Simulation summary

| crystal | symmetry | system | theory | remark | result | observed |
|---|---|---|---|---|---|---|
| CdHg5S2Te4 | P3m1 | Se substituting for Te (site 3 of 4), 1 in 12 | r2SCAN | - | lattice constant a 4.484 Å; lattice constant c 21.97 Å; mean distance from the doped site to its 4 nearest neighbours 2.680 Å; change in volume per atom -1.094 % | - |
| trisilver arsenate | #161 | - | PBEsol | - | lattice constant a 8.720 Å; lattice constant c 10.36 Å | - |
| TaFe₃ | #221 | - | PBEsol | - | lattice constant a 3.627 Å; density 12.13 g/cm³; mean distance to the nearest neighbour 2.564 Å; mean distance from Ta to its 12 nearest neighbours 2.564 Å | - |
| Ba2MnTe3 | Pnma | - | r2SCAN | not the ground state | lattice constant a 9.804 Å; lattice constant b 4.777 Å; lattice constant c 19.10 Å | a = 9.72, b = 4.73, c = 18.98 Å (diffraction, on the paper's own axes) |